Computed values

Li3AuI4 (I4/mmm, No. 139) | GGA-PBEsol (remark: doubtful: it includes the strain energy of another functional's geometry) | enthalpy of formation: -1.00 eV atom⁻¹
Ge4Si5C3 (P3m1, No. 156) | r2SCAN+D3(BJ) | lattice parameter a: 3.640 angstrom | lattice constant c: 17.57 angstrom | crystal density: 3.845 g/cm³ | average nearest-neighbour interatomic distance: 2.090 angstrom | shortest center-to-vertex distance in the Ge coordination polyhedron: 1.992 angstrom | maximum distance from Ge to its first-shell neighbors: 2.408 angstrom
ZnSiN2 (R3m) | PBE+D3(BJ) | calculated energy gap: 0.74 eV
LiNbS3 (R-3, No. 148), -1.5% uniaxial deformation along [1-100] | WC | m_h* (harmonic average over directions): 0.707 m_e
MnFe2Ni (P4/mmm, No. 123), +1% uniaxial deformation along [001] | DFT-LDA (remark: doubtful) | lattice parameter a: 2.400 angstrom | lattice constant c: 6.964 angstrom | crystal density: 9.329 g/cm³ | average nearest-neighbour interatomic distance: 2.400 angstrom | shortest center-to-vertex distance in the Mn coordination polyhedron: 2.400 angstrom | maximum distance from Mn to its first-shell neighbors: 2.405 angstrom
SiGa (I-4m2, No. 119) | r²SCAN | electronic density of states near the Fermi level (within about 0.2 eV): 0.379 states/eV per atom | Fermi velocity averaged over the Fermi surface: 12.52 10⁵ m/s
Bi2Te3, nanosheet | optB88-vdW | calculated minimum direct energy gap: 1.259 eV
PbFe2O4 (Ama2, No. 40) | GGA-PBE (remark: not the ground state) | enthalpy of formation: -1.13 eV atom⁻¹
rutile (TiO2) | r²SCAN | volume per atom: 10.5 Å³ per atom; vs lab value: volume 10.41 Å³/atom (diffraction)
ZrTi5 (P-6m2, No. 187), +3% [11-20] uniaxial strain, lateral dimensions fixed | GGA-PBEsol | electronic density of states near the Fermi level (within about 0.2 eV): 1.087 states/eV per atom | strain-induced change in total energy: 8.065 meV per atom | uniaxial normal stress (compression negative): 4.529 GPa
TiTaNb5Ru7 (Amm2), -2% uniaxial strain along [100] | GGA-PBE | maximum distance from Ru to its first-shell neighbors: 3.150 angstrom | average transverse strain: 0.618 %
CoNiB (Ima2) | MACE-MPA-0 (machine-learned potential) | volume per atom: 8.7 Å³ per atom
Nb2TiVO8 (Cm, No. 8) | r²SCAN (remark: doubtful: it includes the strain energy of another functional's geometry) | enthalpy of formation: -2.89 eV atom⁻¹
CoPt2Ni3Si6 (P4mm, No. 99) | LDA (VWN) | electronic density of states near the Fermi level (within about 0.4 eV): 0.287 states/eV per atom
Li2WO4 (Fd-3m, No. 227), +2.4% equibiaxial strain in (001) | GGA-PBEsol | static dielectric constant: 12.3; vs lab value: unstrained Li2WO4 (rhombohedral, R-3): static permittivity 5.5 (ceramic, microwave frequency)
wurtzite GaP (P63mc) | PET-MAD-S 1.6 (machine-learned potential) | stiffness matrix element C44: 41.61 GPa
Ru4Pt2NiAl7 (P4mm, No. 99), +2.4% uniaxial deformation along [110] | GGA-PBEsol | electronic density of states near the Fermi level (within about 0.4 eV): 0.452 states/eV per atom | strain-induced change in total energy: 6.730 meV per atom | uniaxial normal stress (compression negative): 6.759 GPa
YSc2InN4 (I-4m2), +0.75% biaxial strain in the (001) plane | optB88-vdW | calculated energy gap: 0.83 eV
CsCl-type MnPt | optB86b-vdW (remark: not the ground state) | volume per atom: 14.9 Å³ per atom; vs lab value: MnPt (P4/mmm): volume 14.66 Å³/atom (diffraction)
LaInO3 (P3m1, No. 156) | GGA-PBEsol | conduction-band effective mass: 0.28 m_e
In5Sb3As2 (I-4m2) | PET-OMat-S (machine-learned potential) (remark: without LO-TO splitting) | maximum zone-center phonon frequency (no LO-TO splitting): 194 cm^-1
La2FeAlO6 (Fm-3m, No. 225), at a pressure of 3 GPa | LAK (remark: doubtful: the run may have ended in a false, metastable or unconverged electronic or spin state) | total magnetic moment per atom: 0.23 μB/atom
SrAlSnH (P3m1, No. 156) | SCAN | m_h* (harmonic average over directions): 0.181 m_e
Sn2ZrTiO6 (Pmm2, No. 25), +3% uniaxial deformation along [010] | rev-vdW-DF2 (remark: doubtful) | conduction-band effective mass: 0.53 m_e